Computed values

AlN (No. 194) / GW (G0W0@PBEsol) / computed smallest direct gap: 3.972 eV; vs experiment: AlN (F-43m): smallest direct gap 5.93 eV (film, spectroscopic ellipsometry)
BiSbSe3, two-dimensional structure / PBEsol (remark: doubtful) / IP: 5.79 eV
Na2TaBiO6 (No. 225), at 12 gigapascals / PBEsol / lowest zone-centre optic mode frequency (negative when imaginary): -201.9 cm⁻¹
ordered Zr0.5Hf0.5Si (No. 47) / LAK (remark: doubtful: it includes the strain energy of another functional's geometry) / heat of formation: -0.39 eV atom⁻¹
Cd2STe (P3m1), +1% biaxial strain in the (0001) plane / r2SCAN / lowest zone-centre optic mode frequency (negative when imaginary): 33.68 cm⁻¹
AsF5 (No. 87) / PBE+D3(BJ) / lowest zone-centre optic mode frequency (negative when imaginary): -110.8 cm⁻¹ / mean clamped-ion dielectric constant: 2.156
SnSiGe2 (P3m1), +3% uniaxial strain along [1-100], other dimensions held / MACE-MPA-0 (machine-learned potential) / strain-induced change in total energy: 6.510 meV per atom / stress along the uniaxial loading direction (positive for tension): 2.637 GPa
CdGeBi2 (No. 115) / LDA / volume per atom: 26.5 A^3/atom
Al6N5P (P3m1), +2% biaxial strain in the (0001) plane / r2SCAN (remark: doubtful) / strain-induced change in total energy: 9.890 meV per atom
TaSi3C2Ge2 (No. 156) / rev-vdW-DF2 / heat of formation: 0.15 eV atom⁻¹
NbWSe4, two-dimensional structure / PBE+SOC / mean density of states in a window of roughly ±0.2 eV centred on EF: 0.578 states/eV per atom
Fe2Ni (P-3m1) / PBE / volume per atom: 11.5 A^3/atom